DFT results

According to r2SCAN+rVV10, Rb5Bi4 (space group C2/m) has a mean atomic volume of 45.9 Å3/atom.

According to r2SCAN+rVV10, HgAlS2 (space group Pbam) has a mean atomic volume of 23.2 Å3/atom.

According to HSE06, SrS2 (space group I4/mcm) has a mean atomic volume of 24.0 Å3/atom.

At the r²SCAN level, K6MgO4 (space group P63mc) shows a mean atomic volume of 18.5 Å3/atom.

According to r²SCAN, La2Ga2I (space group P-6m2) has a mean atomic volume of 28.4 Å3/atom.

According to r2SCAN+rVV10, KSnBiAs2 (space group P3m1) has a mean atomic volume of 29.9 Å3/atom.

At the r²SCAN level, La2NH (space group R-3m) shows a mean atomic volume of 18.5 Å3/atom.

According to r2SCAN+rVV10, LiCu5Be(BF4)F12 (space group P1) has a mean atomic volume of 10.8 Å3/atom.

At the HSE06 level, Na2TiO3 (space group P-1) shows a mean atomic volume of 10.9 Å3/atom.

According to r²SCAN, Y7In3C2 (space group Cmmm) has a mean atomic volume of 24.3 Å3/atom.

At the r2SCAN+rVV10 level, CsMnP (space group P4/nmm) shows a mean atomic volume of 26.3 Å3/atom. In the lab, it shows a volume of 26.67 Å³/atom (diffraction).

According to r²SCAN, LiNiSb (space group P-43m) has a mean atomic volume of 17.1 Å3/atom.

According to r2SCAN+rVV10, Tl2GeF6 (space group P-3m1) has a mean atomic volume of 15.3 Å3/atom.

According to r²SCAN, YScSn (space group Pnma) has a mean atomic volume of 26.6 Å3/atom.

According to r2SCAN+rVV10, CuIn3I4 (space group I-43m) has a mean atomic volume of 34.1 Å3/atom.

According to PBEsol, V2IrB2 (space group P4/mbm) has a mean atomic volume of 10.1 Å3/atom.